First-principles data

InBPSb (P2221) by DFT (r2SCAN) (remark: doubtful) → electronic DOS in a window of about ±0.2 eV centered on the Fermi energy 0.436 states/eV per atom
tetragonal Fe2B (I4/mcm), (001) plane strained biaxially by +2.4% by DFT-PBEsol → electronic DOS in a window of about ±0.2 eV centered on the Fermi energy 0.838 states/eV per atom, spin polarization ratio near the Fermi energy -10.26 %, largest atomic spin magnetic moment 1.795 μB, E_MCA (positive: easy axis, negative: easy plane) -0.006 meV per atom, magnetocrystalline anisotropy energy density (positive for an easy axis) -0.111 MJ/m³, orbital magnetic moment μ_L of the most magnetic species 0.042 μB [expt.: unstrained Fe2B (I4/mcm): magnetic anisotropy constant 0.43 MJ/m³ (magnitude only); unstrained Fe2B (tetragonal CuAl2-type, I4/mcm): ordered moment 1.9 μB (for Fe)]